Simulation summary

GGA-PBEsol predicts that MgCdAt$_{4}$ in I$\bar{4}$ (superlattice with 1/1 periodicity) has a calculated bandgap of 1.73 eV.

HSE gives MgSnSbAs in Cc a calculated bandgap of 0.99 eV.

HSE gives Zn$_{2}$SeS in P$\bar{4}$m2 (superlattice with 2/2 periodicity) a calculated bandgap of 2.68 eV.

rVV10 predicts that NbSe$_{2}$ (niobium diselenide) in R$\bar{3}$m has a calculated bandgap of 0.00 eV. In the lab, NbSe2 (P63/mmc) shows a band gap of 0 eV (a metal, no gap).

WC gives W2RhCo in P4/mmm a calculated bandgap of 0.00 eV.

PBEsol+DMFT predicts that Cu$_{3}$Ru$_{3}$Ir$_{2}$ in P$\bar{6}$m2 (superlattice with 1/1 periodicity) has a calculated bandgap of 0.00 eV.

HSE gives Ag2Cd2InGa in Pm (remark: doubtful: it relaxed to a cell whose proportions differ from the given one's by over 8%) a calculated bandgap of 0.00 eV.

PBEsol+DMFT predicts that MnCo$_{3}$Al$_{2}$Ga$_{2}$ in P4mm (superlattice with 2/2 periodicity) has a calculated bandgap of 0.00 eV.

HSEsol predicts that 2H-ScCuO$_{2}$ has a calculated bandgap of 3.64 eV. In experiments on ScCuO2 (3-layer polytype, R-3m), the optical gap is 3.88 eV (powder, UV-vis absorption spectra).

r²SCAN predicts that LaYC$_{4}$ in P4/nmm (superlattice with 2/2 periodicity) has a calculated bandgap of 0.00 eV.

r²SCAN gives LaCuInGa$_{2}$ in Imm2 a calculated bandgap of 0.00 eV.

DFT-LDA predicts that Ba$_{2}$CuAs in Fm$\bar{3}$m has a calculated bandgap of 0.31 eV.

HSE12s gives a sheet of SrH$_{2}$S$_{2}$ (bilayer, parallel stacking, H over S) a calculated bandgap of 4.88 eV.

r²SCAN predicts that HfTiFe8Zn2 in P-4m2 (1 + 1 superlattice) (remark: doubtful) has a calculated bandgap of 0.00 eV.

TM predicts that Sc3TiNiPt in P4/mmm (1 + 1 superlattice) (remark: doubtful) has a calculated bandgap of 0.00 eV.

GGA-PBEsol predicts that Cs3Ag2I in P4/mmm has a calculated bandgap of 0.17 eV.

SCAN predicts that V$_{5}$Pd in P4/mmm has a calculated bandgap of 0.00 eV.

HSE gives CsGdSeS in P2/c (2 + 2 superlattice) a calculated bandgap of 2.49 eV.

GW (G₀W₀@r2SCAN) predicts that Rb$_{2}$K$_{2}$ZnCdPbSn in Cm (superlattice with 1/1 periodicity) has a calculated bandgap of 0.72 eV.

BEEF-vdW predicts that CoAlGe in Pnma has a calculated bandgap of 0.00 eV.

vdW-DF3-opt1 gives Mo$_{3}$W$_{3}$Si$_{2}$ in R32 (superlattice with 1/1 periodicity) a calculated bandgap of 0.00 eV.

HISS gives AuRhS$_{2}$ in P2/c a calculated bandgap of 1.33 eV.

HSE gives Sr$_{2}$AgPdAu$_{8}$ in P$\bar{6}$m2 (superlattice with 1/1 periodicity) a calculated bandgap of 0.00 eV.

r²SCAN predicts that La$_{4}$GeSi$_{3}$ in Pmm2 has a calculated bandgap of 0.00 eV.

GGA-PBEsol predicts that YScAu$_{2}$Cd$_{2}$ in P4mm (superlattice with 2/2 periodicity) has a calculated bandgap of 0.00 eV.

DFT-LDA gives wurtzite CdTe in P63mc a calculated bandgap of 0.68 eV. Experimentally, CdTe (wurtzite, P63mc) has a band gap of 1.53 eV (nanostructure, micro-photoluminescence).

HSEsol predicts that 1T-vanadium ditelluride has a calculated bandgap of 0.00 eV.

HSE predicts that FeCo2Ir2ZnGa2 in P4mm (1 + 1 superlattice) has a calculated bandgap of 0.00 eV.

DFT-LDA gives Cs3RbK2BiAs in P3m1 (1 + 1 superlattice) a calculated bandgap of 0.00 eV.

AM05 predicts that Ti$_{6}$AgAu in Pm$\bar{3}$ (superlattice with 1/1 periodicity) has a calculated bandgap of 0.00 eV.

HISS predicts that LaYOs$_{4}$ in F$\bar{4}$3m (superlattice with 1/1 periodicity) has a calculated bandgap of 0.00 eV.

rMS-RPBEl predicts that Ti4CO2N in P4/mmm (1 + 1 superlattice) has a calculated bandgap of 0.00 eV.